- monoclinic Cr₂TiTe₂Se₂ (space group Cm, no. 8), ε_[100] = -1%, uniaxial: r2SCAN net moment 1.12 μB/atom
- orthorhombic lead sulfide (PbS) (space group Amm2, no. 38), under biaxial strain of +0.5% in the (001) plane: HSE06 calculated band gap 0.74 eV; vs lab value: PbS (Fm-3m): band gap = 0.29 eV (at 4.2 K, by infrared absorption spectroscopy, on a natural sample)
- tetragonal potassium tantalum fluoride (KTaF₆) (space group P4₂/mcm, no. 132): PET-MAD-S 1.6 (machine-learned potential) bulk modulus 24 GPa
- tetragonal sodium strontium cadmium antimonide (Na₂SrCdSb₂) (space group P4̄m2, no. 115): r2SCAN volume 32.6 Å³/atom
- Cs4Au2AsP (space group Amm2), -2.4% uniaxial strain along [100]: GLLB-SC (remark: doubtful) mean electron mass 0.47 m_e
- hexagonal intermetallic FeCd₂Al₃Ga₃ (space group P6̄2m, no. 189): r2SCAN (remark: doubtful) energy of formation 0.10 eV/atom
- rhombohedral Pb₄SnS₂Se₃ (space group R3̄m, no. 166): PBE0 calculated band gap 1.07 eV
- MnCuZn6 (space group P4/mmm), +1% biaxial strain in the (001) plane: r2SCAN density of states within about 0.2 eV of the Fermi level 0.246 states/eV per atom, spin polarisation near the Fermi level -21.26 %, largest spin moment on one atom 3.709 μB
- triclinic strontium magnesium titanium oxide (SrMg₂Ti₂O₇) (space group P1, no. 1): HSE06 density 4.281 g/cm³, mean distance to the nearest neighbour 1.961 Å, lattice constant a 5.713 Å, lattice constant b 5.714 Å, lattice constant c 8.639 Å
- SnTe2 (space group P63mc): r2SCAN-L density of states within about 0.2 eV of the Fermi level 0.365 states/eV per atom
- trigonal Hf₃TiSe₇Te (space group P3m1, no. 156): rev-vdW-DF2 energy of formation -1.24 eV/atom
- monoclinic Pt₄S₃Se₃Te₂ (space group Cm, no. 8), shear strain of +1.8% between the [100] and [010] directions: LDA density of states within about 0.4 eV of the Fermi level 0.331 states/eV per atom
- tetragonal barium scandium bismuth oxide (Ba₂ScBiO₆) (space group P4/mmm, no. 123), ordering with P4/mmm symmetry, 67% of pairs unlike: PET-MAD-S 1.6 (machine-learned potential) volume 14.8 Å³/atom
- orthorhombic intermetallic Ir₃Rh₃Pt₂Al₈ (space group Fmm2, no. 42), ordering with Fmm2 symmetry, 71% of pairs unlike: PBEsol calculated band gap 0.00 eV
- tetragonal hafnium titanium nitride (HfTiN) (space group P4/nmm, no. 129): r2SCAN density of states within about 0.2 eV of the Fermi level 0.479 states/eV per atom, shear modulus (Hill average) 119.8 GPa, Young's modulus (Hill average) 299.3 GPa, elastic constant C11 351.1 GPa, elastic constant C12 147.0 GPa, elastic constant C13 131.1 GPa
- monoclinic Al₃SiCP₂N (space group Pm, no. 6): HSE06 calculated band gap 1.28 eV